## Ta2W4Mo (space group R-3m), +1.6% uniaxial strain along [0001]
r2SCAN+SOC results
average volume per atom: 16.5 Å³/atom

## Rh2Cu3 (space group C2/m)
r2SCAN meta-GGA results
average volume per atom: 12.6 Å³/atom

## Mg2Si2PSb3 (space group C2)
DFT (PBEsol) results
average volume per atom: 27.2 Å³/atom

## Ag2CdGeS4 (space group I-4), biaxially strained by +2.25% in the (001) plane
r2SCAN meta-GGA results
average volume per atom: 23.3 Å³/atom

## K2PbF6 (space group P-3m1)
SevenNet-0 (machine-learned potential) results
average volume per atom: 17.2 Å³/atom

## AlB3N4 (space group P-43m), uniaxial strain ε = -3% along [111]
PET-OMAD-S (machine-learned potential) results
average volume per atom: 6.8 Å³/atom

## HfCoGe (space group P4/nmm)
BEEF-vdW results
average volume per atom: 15.5 Å³/atom

## Mg6Ir2Cu (space group P-3m1)
HSEsol results
average volume per atom: 16.2 Å³/atom

## TaNiCu (space group P-6m2)
DFT-LDA results
average volume per atom: 12.6 Å³/atom

## CuGaAl (space group P4/nmm)
rVV10 results
average volume per atom: 16.7 Å³/atom

## TiSiCSn (space group R3m)
PET-OMat-S (machine-learned potential) results
average volume per atom: 17.9 Å³/atom

## Mg2CdZnSe4 (space group Cm), biaxially strained by -0.8% in the (001) plane
DFT (PBEsol) results
average volume per atom: 25.5 Å³/atom

## Heusler TiCo2Sn (space group Fm-3m)
DFT (PBEsol) results
average volume per atom: 13.5 Å³/atom
observed: volume = 13.96 Å³/atom (diffraction)

## MoS3 (space group P4/ncc)
rev-vdW-DF2 results
average volume per atom: 24.1 Å³/atom

## Ba3IrO6 (space group C2/m)
DFT (PBEsol) results
remark: not the ground state
average volume per atom: 16.4 Å³/atom

## VPd3Se4 (space group P-43m)
optB88-vdW results
average volume per atom: 25.5 Å³/atom

## Sn2GeSi5 (space group P3m1), +1.6% biaxial strain in the (0001) plane
HISS+SOC results
average volume per atom: 24.1 Å³/atom

## KNaTeCl6 (space group P312)
r2SCAN+D3(BJ)-ATM results
average volume per atom: 30.3 Å³/atom

## Ga6N2P3As (space group P3m1), biaxially strained by +1% in the (0001) plane
r2SCAN-L results
average volume per atom: 17.9 Å³/atom

## FeCo2Ga (space group Fm-3m), +0.8% biaxial strain in the (001) plane
HSE06 hybrid DFT results
average volume per atom: 12.2 Å³/atom
observed: unstrained FeCo2Ga (Fm-3m): volume = 11.80 Å³/atom (diffraction)

## RuZnGaAl (space group F-43m)
MACE-MPA-0 (machine-learned potential) results
average volume per atom: 14.0 Å³/atom

## CsTaO3 (space group R-3)
MACE-MPA-0 (machine-learned potential) results
average volume per atom: 19.4 Å³/atom

## LaAuS2 (space group Pmma)
HSE06 hybrid DFT results
average volume per atom: 25.4 Å³/atom

## ordered Al0.5Ga0.5P (space group Pmn21)
GFN1-xTB (tight binding) results
average volume per atom: 23.0 Å³/atom

## MgIr2Ga (space group P4/mmm)
r2SCAN meta-GGA results
average volume per atom: 14.0 Å³/atom

## zinc-blende MgSe (space group F-43m)
r2SCAN meta-GGA results
average volume per atom: 26.3 Å³/atom

## SnGe5Si2 (space group Cmm2), +1.5% biaxial strain in the (001) plane
HSE06 hybrid DFT results
average volume per atom: 24.0 Å³/atom

## sphalerite-type CdTe, under 3 GPa
DFT-LDA results
average volume per atom: 30.8 Å³/atom
observed: CdTe (F-43m) at ambient pressure: volume = 34.01 Å³/atom (diffraction)

## CdZn3SeTe3 (space group R3m), under 4 GPa
r2SCAN meta-GGA results
average volume per atom: 26.7 Å³/atom

## Sc3Ni2Zn (space group P4/mmm)
HSE06 hybrid DFT results
average volume per atom: 16.7 Å³/atom

## KLiZrF6 (space group P312)
r2SCAN+rVV10 results
average volume per atom: 15.5 Å³/atom

## FeGe (space group Pm-3m)
PET-OMat-S (machine-learned potential) results
average volume per atom: 12.0 Å³/atom
observed: FeGe (P213): volume = 12.89 Å³/atom (diffraction)